DFT results

crystal; space group; case; observed; theory; result
Ca2Ta2O7; Fd-3m; -; volume 12.67 Å³/atom (diffraction); r2SCAN+rVV10; average volume per atom 13 Å³/atom
OSc3Zr; Cm, no. 8; (100) surface; -; BEEF-vdW, on RPBE's structures; ΔE_ads of H* (DFT, BEEF-vdW) -1.13 eV